Computed values

GLLB-SC run on InAlGa2S6 in Cm finished: calculated energy gap = 3.0 eV
PBEsol run on rhombohedral Sr₂BN₂Br in R-3m, biaxially strained by -3% in the (0001) plane finished: calculated energy gap = 2.6 eV
HSEsol run on NaCl-type MgSe finished: calculated energy gap = 2.6 eV; vs measured: MgSe (zinc blende, F-43m): band gap 4.05 eV (300 K)
B3PW91 run on trigonal In₃SbAs₂ in P3m1 (remark: doubtful: the run may have ended in a false, metastable or unconverged electronic or spin state) finished: calculated energy gap = 0.0 eV
revPBE run on trigonal Fe₃Co₂Mn in P-3m1, biaxially strained by +0.5% in the (0001) plane finished: calculated energy gap = 0.0 eV
PBE+D3 run on hexagonal Ge₃Si₃N₈ in P-6, biaxially strained by +3% in the (0001) plane finished: calculated energy gap = 2.6 eV
HSE06@PBE run on perovskite BaZrS₃, biaxially strained by -4.5% in the (010) plane finished: calculated energy gap = 1.5 eV; vs measured: unstrained BaZrS3 (Pnma): band gap 1.94 eV (powder)
PBE0@PBE run on W4S3Se5 in Cm, Cm order with 45% unlike pairs finished: calculated energy gap = 2.0 eV
PBEsol run on orthorhombic BaPbTi₂O₆ in Amm2 finished: calculated energy gap = 2.2 eV
revPBE run on AlN in Fm-3m finished: calculated energy gap = 4.7 eV; vs measured: AlN (phase not stated): band gap 6.0 eV (gate dielectric)
HSE06 run on trigonal MgZnO₂ in P3m1, ordered P3m1 structure with 33% unlike-atom pairs finished: calculated energy gap = 3.4 eV; vs measured: Mg0.5Zn0.5O (alloy): band gap 4.5 eV (film)
TPSS run on W2TiRuO8 in P2/m finished: calculated energy gap = 0.0 eV
GW (G₀W₀@PBE) run on trigonal La₂O₂Se in P-3m1 finished: calculated energy gap = 3.7 eV
HSE06@PBE run on paraelectric LiNbO₃, biaxially strained by +3% in the (0001) plane, cell otherwise fixed finished: calculated energy gap = 4.4 eV; vs measured: unstrained LiNbO3 (R3c): optical gap 3.68 eV (direct, stoichiometric composition)
rSCAN run on LuGaO3 in P63/mmc, -2.4% uniaxial strain along [1-100] finished: calculated energy gap = 3.3 eV
HSE06@PBE run on orthorhombic Al₃B₃As₄P₂ in Amm2 finished: calculated energy gap = 0.7 eV
revTPSS run on rhombohedral ScInAl₂O₆ in R3 finished: calculated energy gap = 3.5 eV
SCAN run on trigonal CdSe in P3₁21, using the HgSe cell parameters (remark: doubtful: the gap is so narrow that the bands may be crossed or inverted) finished: calculated energy gap = 0.1 eV; vs measured: unstrained CdSe (phase not stated): band gap 1.8 eV (300 K, direct; wurtzite or zinc blende not distinguished)
PBE run on tetragonal NaLaTi₂O₆ in P4/mmm, biaxially strained by -1% in the (110) plane finished: calculated energy gap = 1.9 eV